| Formula | Symmetry | Case | experimental value | Functional | Remark | Formation energy [eV/atom] |
|---|---|---|---|---|---|---|
| tetragonal RuIr | #123 | - | - | PBEsol | doubtful: it includes the strain energy of another functional's geometry | 0.0 |
| Hf3VSe8 | C2/m | - | - | PBE+rVV10L | doubtful: it includes the strain energy of another functional's geometry | -1.1 |
| In2GaAlO6 | Cm | - | - | RPBE | doubtful: it includes the strain energy of another functional's geometry | -1.7 |
| NbSe2 | P63/mmc | - | - | PET-MAD-S 1.6 (machine-learned potential) | doubtful: it includes the strain energy of another functional's geometry | -1.0 |
| AuIn2AgSn | Amm2 | - | - | LDA | doubtful: it includes the strain energy of another functional's geometry | 0.0 |
| monoclinic In₂GaSb₂As | #8 | - | - | r²SCAN+D4 | doubtful: it includes the strain energy of another functional's geometry | -0.2 |
| Li3Mo2AlO6 | C2/m | - | - | PBE | doubtful: it includes the strain energy of another functional's geometry | -2.2 |
| monoclinic Au₂InSb | #11 | - | - | PBE | - | -0.1 |
| orthorhombic Ti₂SeS | #44 | - | - | rev-vdW-DF2 | doubtful: it includes the strain energy of another functional's geometry | -1.4 |
| tetragonal AISe | #129 | - | AgInSe2 (I-42d): formation enthalpy -241.8 kJ/mol | PBEsol | - | -0.3 |
| Zr2VRe3 | P63/mmc | - | - | LDA | doubtful: it includes the strain energy of another functional's geometry | -0.3 |
| tetragonal Si₃GeSn₂ | #119 | - | - | PET-MAD-S 1.6 (machine-learned potential) | - | 0.1 |
| monoclinic Ti₂FeNi₃O₈ | #12 | - | - | PBEsol | - | -1.7 |
| monoclinic Sc₅InN₆ | #12 | - | - | LDA | - | -2.2 |
| tetragonal Sn₃ZnO₄ | #107 | 2D sheet, layer number N = 1 | - | SevenNet-l3i5 (machine-learned potential) | doubtful: it includes the strain energy of another functional's geometry | -1.2 |
| tetragonal CoAl₄ | #87 | - | CoAl4 (γ): formation enthalpy -161 kJ/mol, or -0.334 eV/atom | LDA | doubtful: it includes the strain energy of another functional's geometry | -0.2 |
| trigonal K₉Te₃H₂F | #164 | - | - | PET-MAD-S 1.6 (machine-learned potential) | - | -1.2 |
| monoclinic ZrSnSSe₃ | #8 | 2D sheet, layer number N = 1 | - | PBE+D3(BJ) | - | -0.8 |
| Pb4Sn2S4TeSe | Amm2 | - | - | PBE | - | -0.4 |
| monoclinic CsGaTeS | #9 | - | - | PET-OMat-S+D3(BJ) (machine-learned potential) | - | -0.9 |
| LaYNb2O8 | C2 | - | - | RPBE | doubtful: it includes the strain energy of another functional's geometry | -3.0 |
| SnBiSbTe4 | C2/m | - | - | r²SCAN+rVV10 | - | -0.2 |
| Si7C | R3 | - | - | r2SCAN | - | 0.3 |
| monoclinic Ga₅AlP₅As | #6 | - | - | PET-MAD-S 1.6+D3(BJ) (machine-learned potential) | - | -0.5 |
| monoclinic Ga₅AlP₆ | #8 | - | - | PBEsol | - | -0.4 |
| triclinic SnSiS₂Se₂ | #1 | - | - | MACE-MPA-0 (machine-learned potential) | - | -0.4 |
| hexagonal cesium cadmium tribromide | - | - | formation enthalpy -743 kJ/mol (powder, 298.1 K, solution calorimetry) | PBEsol | - | -1.4 |
| orthorhombic magnesium ditantalate | #38 | - | - | PBEsol | - | -2.7 |
| 2H-gallium monophosphide | - | - | GaP (F-43m): formation enthalpy -101 kJ/mol | r2SCAN | doubtful: it includes the strain energy of another functional's geometry | -0.5 |
| B2 RuAl | Pm-3m | - | formation enthalpy -109 kJ/mol (calorimetry) | SevenNet-0 (machine-learned potential) | - | -0.7 |
| monoclinic Cd₄ZnSeS₄ | #8 | - | - | MS2 | doubtful: it includes the strain energy of another functional's geometry | -0.6 |
| rhombohedral KNaPd₄O₆ | #160 | - | - | MACE-MPA-0 (machine-learned potential) | - | -0.9 |